| crystal | space group | system | functional | remark | result | measured |
|---|---|---|---|---|---|---|
| Cu1 Ge1 Sb1 | P2_13, No. 198 | - | r²SCAN | - | energy of formation 0.22 eV/atom | - |
| Ag1 Cu1 Se4 Si1 Zn1 | I-4, No. 82 | ε_biax = +1% in the (100) plane, all other strains zero | r²SCAN | - | energy relative to the unstrained cell 1.966 meV/atom; mean in-plane stress, positive in tension 1.348 GPa | - |
| NiAs-type IrSn | P6_3/mmc, No. 194 | - | HSE | without LO-TO splitting | top optical phonon 175 cm-1 | - |
| KInO2 | P-3m1 | - | GGA-PBEsol | - | volume 14.5 Å³/atom | - |
| Al1 Cd1 Cu1 Se3 | Cm, No. 8 | constrained to the CuCdAlS3 lattice | HSE | - | calculated band gap 1.96 eV | - |
| Cd1 Pb6 S7 | I4/mmm, No. 139 | - | r2SCAN-L | - | energy of formation -0.70 eV/atom | - |
| InAl3PAs3 | Pmm2 | - | DD-r2SCANH | - | calculated band gap 2.15 eV | - |
| scheelite-type strontium molybdate(VI) | - | biaxially strained by +1.5% in the (001) plane | PET-MAD-S 1.6 (machine-learned potential) | - | energy relative to the unstrained cell 2.687 meV/atom; mean in-plane stress, positive in tension 1.952 GPa | - |
| Cu1 Ir2 Mg8 Mn1 | P422, No. 89 | - | LDA+SOC | not the ground state; doubtful: it includes the strain energy of another functional's geometry | energy of mixing from Mg4IrCu and Mg4IrMn in the I422 structure 2.107 meV/atom | - |
| Ag1 Co2 Zr2 | Immm, No. 71 | - | r²SCAN | - | net moment 0.15 μB/atom | - |
| Al1 Li1 Y4 Zn2 | R-3m, No. 166 | - | GGA-PBEsol | - | bulk modulus 56 GPa | - |
| full-Heusler MnCo2Sn | - | under +2.25% shear between [110] and [001] | r²SCAN | - | lowest optical phonon at the zone centre (negative if imaginary) 203.2 cm⁻¹ | - |
| beta-NiMn | - | under uniaxial strain of -0.8% in the [110] direction | HSEsol | - | calculated band gap 0.00 eV | unstrained NiMn (L1_0, P4/mmm): band gap = 0 eV (a metal, no gap) |
| Ag7 Ni1 | Fm-3m, No. 225 | - | HSE | without LO-TO splitting | top optical phonon 182 cm-1 | - |
| NaCl-type mercury(II) sulfide | - | - | LAK | - | density of states within about 0.2 eV of the Fermi level 0.454 states/eV per atom; mean Fermi velocity 4.302 10⁵ m/s | - |
| Rb2GeClBr3 | Immm | - | rev-vdW-DF2 | - | volume 35.4 Å³/atom | - |
| Ca1 Mg1 Te2 | Cmcm, No. 63 | - | PET-OMAD-S+D3(BJ) (machine-learned potential) | without LO-TO splitting | top optical phonon 285 cm-1 | - |
| Ru2 Ta1 W2 | I4/mmm, No. 139 | - | MACE-MPA-0 (machine-learned potential) | - | volume 15.4 Å³/atom | - |
| Ag1 Cu2 Sn2 | P-3m1, No. 164 | - | HSE | - | calculated band gap 0.00 eV | - |
| Fe1 Nb1 Ta1 | Imma, No. 74 | - | GGA-PBEsol | - | energy of formation -0.02 eV/atom | - |
| Cs1 Ge1 S2 Se1 | P1, No. 1 | - | GGA-PBEsol | doubtful | mean electron mass 0.69 m_e | - |
| Al2 Ti1 | Cmmm, No. 65 | under +4.5% shear between [100] and [001] | r²SCAN | - | density of states within about 0.2 eV of the Fermi level 0.402 states/eV per atom; energy relative to the unstrained cell 10.40 meV/atom; shear stress 4.757 GPa | - |
| ordered CaS0.5Se0.5 | P-4m2, No. 115 | - | DFT-LDA | - | calculated smallest direct gap 3.034 eV | - |
| Rb4AlGa3Si2Ge2 | Imm2 | +0.8% uniaxial strain along [001] | r²SCAN | - | energy relative to the unstrained cell 0.576 meV/atom; uniaxial stress, positive in tension 0.768 GPa | - |
| Ge1 Pb3 Si10 | R3m, No. 160 | constrained to the Sn3GeSi10 lattice | r²SCAN | - | density of states within about 0.4 eV of the Fermi level 0.113 states/eV per atom | - |
| Au1 Nb4 | Fmmm, No. 69 | - | r²SCAN | - | lattice constant a 3.441 Å; lattice constant b 4.403 Å; lattice constant c 23.46 Å; density 10.62 g/cm³; mean distance to the nearest neighbour 2.794 Å | - |
| Ag1 Te2 Y1 | P-42_1m, No. 113 | - | HSE | - | calculated band gap 1.48 eV | - |
| K1 Na1 O4 Zn3 | Cm, No. 8 | - | r²SCAN | - | energy of formation -1.58 eV/atom | - |
| L21 ZrNi2In | - | - | LAK | - | energy of formation -0.35 eV/atom | - |
| Cu5 Ti1 | Cmmm, No. 65 | - | r²SCAN | - | volume 12.3 Å³/atom | - |
| Al1 Cu1 Ni1 Zr1 | P-6m2, No. 187 | - | HISS | - | calculated band gap 0.00 eV | - |
| LuPO4 (lutetium(III) phosphate) | P4/nbm, No. 125 | - | GGA-PBEsol | - | calculated band gap 4.49 eV | LuPO4 (I41/amd): optical gap = 8.6 eV (host exciton creation energy) |